According to PET-MAD-S 1.6 (machine-learned potential), Al2GaIn2Sb5 (Cm) has a mean atomic volume of 31.5 A^3/atom.

At the PBEsol level, Al3Cu2 (P-3m1) shows a formation enthalpy of -0.17 eV per atom.

According to mBJ, chromatite (CaCrO4) (biaxial ε∥ = +0.75%, (001) plane) has an electron effective mass m* of 2.38 m₀.

According to LDA, HfO4Ti (I-4m2) (at 5 GPa) (remark: doubtful) has a frequency of the lowest Γ-point optical mode (negative values denote imaginary frequencies) of 65.80 cm^-1.

At the PBE level, LaYLu2O6 (Pm) (+2% uniaxial strain along [100]) shows a mean atomic volume of 14.3 A^3/atom.

Experimentally, Se2W (P63/mmc) has a static permittivity of 9 (along c). At the PBE+D3(BJ) level, 2H-Se2W (P63/mmc) shows a static dielectric constant of 13.3.

According to MACE-MPA-0 (machine-learned potential), Ga6N5P (Cm) has a G_Hill of 67.39 GPa and a VRH Young's modulus of 167.9 GPa.

In experiments on HfO2 (Fm-3m) at ambient pressure, the volume is 11.15 Å³/atom (diffraction). At the PBE level, cubic HfO2 (at 4 GPa) shows a mean atomic volume of 10.7 A^3/atom.

According to rigid-ion Morse (force field), Ca2O9SrTi3 (Amm2) (-4.5% axial strain in the [100] direction) (remark: doubtful) has a mean atomic volume of 11.4 A^3/atom.

According to LDA, Co5Pd (P-6m2) has a net magnetic moment μ of 1.41 μB/atom.

In experiments on FeO3Sc (R3c), the ordered moment is 3.71 μB (for Fe, 5 K, neutron powder diffraction). At the WC level, FeO3Sc (R3c) shows a D(E) averaged from about 0.2 eV below to about 0.2 eV above EF of 0.712 states/eV per atom, a spin polarization near the Fermi level of -48.50 % and a largest local spin magnetic moment μ_spin of 2.034 μB.

At the r2SCAN level, PbSiGe2 (P3m1) (+0.8% biaxial strain in the (0001) plane) shows a D(E) averaged from about 0.4 eV below to about 0.4 eV above EF of 0.138 states/eV per atom.

At the LDA level, Cl2V (C2/m) shows a net magnetic moment μ of 0.00 μB/atom.

According to PBE+D3(BJ), HK (Fm-3m) (remark: without LO-TO splitting) has a maximum zone-center phonon frequency (no LO-TO splitting) of 494 cm^-1.

According to GFN1-xTB (tight binding), As3B4Sb (Cm) (biaxial ε∥ = -3%, (001) plane) has a mean atomic volume of 13.2 A^3/atom.

According to MS2, O4SiTi (P2/c) (at 16 GPa) has a mean atomic volume of 9.3 A^3/atom.

According to PBEsol, AlAs6Ga3In2 (P1) (biaxial ε∥ = -2.4%, (001) plane) (remark: doubtful: it relaxed to a cell whose proportions differ from the given one's by over 8%) has an electron effective mass m* of 0.03 m₀.

According to LDA, beta-Cu2P2O7 (C2/m) (remark: doubtful: it includes the strain energy of another functional's geometry) has a formation enthalpy of -1.90 eV per atom.

According to LDA, CrHfN4Ti2 (P2/m) (biaxial ε∥ = +1.6%, (001) plane) has a net magnetic moment μ of 0.13 μB/atom.

According to r2SCAN, a 2D slab of Pd2S2SeTe (+1% equibiaxial in-plane strain) has a calculated Eg of 1.21 eV.

At the PBEsol level, Li2MnO4Si (Fmm2) (biaxial ε∥ = +1%, (100) plane) shows a maximum first-shell bond length around oxygen of 1.654 Å and a lattice strain perpendicular to the (100) planes of -0.705 %.

At the r2SCAN level, CoNi2Cu3Sn2 (Pm) shows a mean atomic volume of 13.1 A^3/atom.

At the MACE-MPA-0 (machine-learned potential) level, Ga (Cmce) (+2.4% axial strain in the [010] direction) shows a strain energy per atom of 1.740 meV atom⁻¹ and an applied uniaxial stress (σ > 0 for tension) of 1.193 GPa.

In experiments on SZn (phase not stated), the formation enthalpy is -202.9 kJ/mol (298.16 K). At the revPBE+D3(BJ) level, wurtzite SZn shows a formation enthalpy of -0.92 eV per atom.